Simulation summary

compound, space group, method, remark, cell volume per atom [A^3/atom], expt.
Mg2P4PbSi, #82, DFT-LDA, -, 22.8, -
intermetallic Sr2Pt2Sn, #15, DFT (PBEsol), -, 24.4, -
rubidium potassium cadmium oxide RbKCdO2, #107, MACE-MPA-0 (machine-learned potential), -, 24.5, -
NiPtLi12, P2/m, DFT (PBEsol), -, 15.6, -
Ga2O4SSb2Se, #107, DFT (r2SCAN), -, 16.0, -
niobium cobalt antimonide Nb3CoSb, #11, DFT (r2SCAN), -, 17.8, -
In4GaN5, Imm2, r2SCAN+SOC, -, 14.7, -
rubidium palladium hydride Rb2PdH2, #139, DFT (PBEsol), -, 22.8, -
intermetallic MgPt5Pd2, #139, EAM (force field), -, 15.2, -
cobalt osmium fluoride CoOsF6, #148, DFT (r2SCAN), -, 12.6, -
barium molybdenum telluride BaMo3Te3, #176, PET-OMat-S (machine-learned potential), -, 27.0, -
ordered Ta0.5Nb0.5S2, #109, HISS, "doubtful: the cells may differ in a second way, such as a distortion that only some of them made, so their differences needn't come from the stated change", 20.4, -
intermetallic CaY3, #194, DFT (r2SCAN), -, 34.9, -
intermetallic IrNiCu4, #123, DFT (r2SCAN), -, 11.8, -
intermetallic NiPtBi2, #164, r2SCAN+rVV10, -, 20.8, -
ordered Ta0.5Nb0.5Ni5, #2, DFT (PBEsol), -, 11.4, -
Cs3La3S5Te, #8, hybrid DFT (HSE06), -, 34.5, -
Na2Lu2SO3, C2, PET-OMAD-S+D3(BJ) (machine-learned potential), doubtful: the cell's symmetry or starting geometry may have kept it from a lower structure, 14.6, -
magnesium cadmium zinc telluride Mg2CdZn2Te5, #119, DFT (r2SCAN), -, 31.9, -
intermetallic Sc3Cu, #71, DFT (PBEsol), -, 20.0, -
intermetallic Mg2RhAu, #123, MACE-MPA-0 (machine-learned potential), -, 16.4, -
AgAsPbS3, #14, DFT (PBEsol), -, 22.4, volume = 22.90 Å³/atom (diffraction)
Pb5SSe2Te2, #44, DFT (PBEsol), -, 29.9, -
magnesium tin bromide MgSnBr6, #148, DFT (PBEsol), doubtful: it relaxed to a cell whose proportions differ from the given one's by over 8%, 28.0, -
Sr3Au2Sn, P4/mmm, PET-OMat-S (machine-learned potential), -, 30.0, -
intermetallic Rh5Pt4, #139, DFT (r2SCAN), -, 14.4, -
strontium calcium aluminum oxide SrCaAl2O5, #8, rigid-ion Morse (force field), -, 11.9, -
As2PSe6Sn6, #12, rev-vdW-DF2, -, 25.2, -
potassium sodium chromium hydride K2NaCrH6, #225, MACE-MPA-0+D3(BJ) (machine-learned potential), -, 13.0, -
intermetallic CoCu3, #187, DFT (r2SCAN), -, 11.3, -
AgK2Li3O8V2, #81, MACE-MPA-0+D3(BJ) (machine-learned potential), -, 13.2, -
BBaN3PbSr, #139, DFT (r2SCAN), -, 19.0, -